Calculated properties

compound  space group  case  theory  remark  result  observed
MgIr₂Se₄  Fd-3m, No. 227  -  HSE06  -  theoretical band gap 1.84 eV  -
Cs4Te2Se3S  Pm  -  DD-RSH-CAM with spin-orbit coupling  -  theoretical excess of the least direct gap over the band gap by DD-RSH-CAM 0.01 eV  -
Au₃Ge₂Si₃P₆  I-43m, No. 217  -  r2SCAN  -  density 6.38 g/cm³; cohesive energy 3.89 eV/atom  -
Po₂Te₃  P3m1, No. 156  -  r²SCAN+rVV10  -  volume 35.4 Å³/atom  -
Be₂SiO₄  I-42d, No. 122  temperature: 300  Boltzmann equation in PET-MAD, on a structure that the potential relaxed and DFT didn't  -  mean lattice thermal conductivity at 300 K by the Boltzmann equation in a learned potential 88.91 W/(m K); lattice thermal conductivity in its best direction at 300 K by the Boltzmann equation in a learned potential 89.83 W/(m K); lattice thermal conductivity in its worst direction at 300 K by the Boltzmann equation in a learned potential 87.06 W/(m K); ratio of the best direction's lattice thermal conductivity to the worst's at 300 K by the Boltzmann equation in a learned potential 1.03; mean lattice thermal conductivity with one isotope of each element at 300 K by the Boltzmann equation in a learned potential 90.12 W/(m K); mean width of the phonons, as a share of their frequency, at 300 K by the Boltzmann equation in a learned potential 0.29 %  -
CoBO₃  R-3c, No. 167  -  r²SCANh  -  theoretical band gap 2.60 eV  -
ScInTeSe  R3m, No. 160  -  r2SCAN  -  shear modulus 24 GPa; Young's modulus 59 GPa  -
Pb2GeO6  P42/mnm  -  r2SCAN  -  density 8.71 g/cm³; energy above competing phases 62 meV/atom; cohesive energy 4.15 eV/atom  -
La₂ZnGaN₂  P4mm, No. 99  -  r2SCAN  -  magnetic moment 0.00 μB/atom  -
Nb2BSe  P63/mmc  -  PBEsol  -  bulk modulus 186 GPa  -
MnFeCo₂  Fm-3m, No. 225  -  r2SCAN  -  volume 11.5 Å³/atom  -
(010)-oriented CsRbMgHg₂Te₄ surface  Ima2, No. 46  -  r²SCAN+rVV10  -  surface energy 0.22 J/m2  -
ScMgPt2  Fm-3m  -  r2SCAN  -  formation energy -1.13 eV/atom  -
HP-Bi₂O₃  P31c, No. 159  -  DD-RSH-CAM with spin-orbit coupling  -  theoretical excess of the least direct gap over the band gap by DD-RSH-CAM 0.00 eV  -
NbN  Fm-3m  -  r2SCAN  -  formation energy -1.11 eV/atom  NbN (phase not stated): formation enthalpy = -56.2 kcal/mol, or -1.22 eV/atom (298 K)
ZrNb₂C₃  P-3m1, No. 164  start: r²SCAN  G₀W₀@r²SCAN  -  quasiparticle weight Z at the Fermi level by G0W0 from r2SCAN 0.74; narrowing of the bands at the Fermi level by G0W0 from r2SCAN -2 %; occupied bandwidth by G0W0 from r2SCAN 7.23 eV  -
2H-AuAlO2  P63/mmc  temperature: 300  Boltzmann equation in r²SCAN  -  mean lattice thermal conductivity at 300 K by the Boltzmann equation in r2SCAN 38.08 W/(m K); lattice thermal conductivity in r2SCAN at 300 K in the worst direction 34.97 W/(m K); ratio of the lattice thermal conductivity in r2SCAN at 300 K in the best direction to that in the worst 1.1; mean width of the phonons, as a share of their frequency, in r2SCAN at 300 K 0.8 %; share of the lattice thermal conductivity that is tunnelling between modes at 300 K by the Boltzmann equation in r2SCAN 0.50 %  -
Ni₂Rh₃O₈  R-3m, No. 166  -  r²SCAN+U  -  volume 11.6 Å³/atom  -
Cu₃MoO₆  P1, No. 1  -  Boltzmann equation in r²SCAN+U  without scattering by spins  ratio of the best direction's lattice thermal conductivity to the worst's at 300 K by the Boltzmann equation in r2SCAN+U 3.47; lattice thermal conductivity in its worst direction at 300 K by the Boltzmann equation in r2SCAN+U 1.15 W/(m K); mean lattice thermal conductivity at 300 K by the Boltzmann equation in r2SCAN+U 2.69 W/(m K)  -
MgIn2GeN4  I-4  temperature: 300, grain: 20  Boltzmann equation in r²SCAN+rVV10  -  mean lattice thermal conductivity at 300 K by the Boltzmann equation in r2SCAN 45.77 W/(m K); lattice thermal conductivity in its worst direction at 300 K by the Boltzmann equation in r2SCAN 43.48 W/(m K); ratio of the best direction's lattice thermal conductivity to the worst's at 300 K by the Boltzmann equation in r2SCAN 1.08; mean width of the phonons, as a share of their frequency, at 300 K by the Boltzmann equation in r2SCAN 0.39 %; share of the lattice thermal conductivity that is tunnelling between modes at 300 K by the Boltzmann equation in r2SCAN 0.13 %; mean lattice thermal conductivity in r2SCAN with dispersion forces at 300 K in grains of 20 nm 5.6 W/(m K)  -
BaSr₂UO₆  Pc, No. 7  -  HSE06  -  theoretical least direct gap 4.28 eV; density 6.43 g/cm³; energy above competing phases 18 meV/atom  -
HoIn  Pm-3m, No. 221  -  r2SCAN  -  ratio of the second-greatest to the greatest of the three principal plasma energies 1; share of sunlight that a flat surface absorbs 39 %; transmittance of daylight through a film 10 nm thick 18 %; plasmonic quality −ε1/ε2 at 633 nm 0.17; reflectance at 633 nm 61 %; contrast of the reflectance between polarisations at 633 nm 0 points  -
BaPbW₂O₈  I-4, No. 82  -  HSE06  -  theoretical band gap 4.91 eV  -
Si₁₆C₁₅N  I-43m, No. 217  -  r²SCAN, from the optical spectrum  -  plasma energy of the free electrons 3.07 eV  -
Na₃Li₃Lu₄O₉  P2₁/m, No. 11  -  HSE06  -  static dielectric constant 13.4  -
Ru16Ge7Si9  R3  -  HSE06  -  theoretical least direct gap 0.73 eV  -
La₃GaO₆  Cmc2₁, No. 36  -  Boltzmann equation in r²SCAN  -  share of the lattice thermal conductivity that is tunnelling between modes at 300 K by the Boltzmann equation in r2SCAN 11.48 %; ratio of the best direction's lattice thermal conductivity to the worst's at 300 K by the Boltzmann equation in r2SCAN 1.65; lattice thermal conductivity in its worst direction at 300 K by the Boltzmann equation in r2SCAN 2.54 W/(m K); mean width of the phonons, as a share of their frequency, at 300 K by the Boltzmann equation in r2SCAN 2.58 %; mean lattice thermal conductivity in r2SCAN at 300 K 3.2 W/(m K)  -
SrZn₂Sb₂  Pnma, No. 62  temperature: 300  derived from AMSET without the carriers' screening of phonons (r²SCAN's bands fitted to HSE06's, with spin-orbit coupling), and from the phonons' Boltzmann equation (r²SCAN+rVV10)  -  peak figure of merit with electrons at 300 K for the calculated lattice 0.49  -
(10-10)-oriented BaLaY₃Si₃O₁₃ surface  P6₃, No. 173  -  r2SCAN  -  surface energy 1.51 J/m2  -
Li₅Pd₄Pt  P-6m2, No. 187  -  r2SCAN  -  formation energy -0.46 eV/atom  -
ZrNb₃O  P4/nmm, No. 129  spin-orbit: if heavy  isotropic Eliashberg theory in r²SCAN  -  superconducting temperature by isotropic Eliashberg theory 9.2 K  -
LiVS₂  P31m, No. 157  -  r2SCAN  -  volume 15.8 Å³/atom  LiVS2 (P-3m1): volume = 15.19 Å³/atom (diffraction)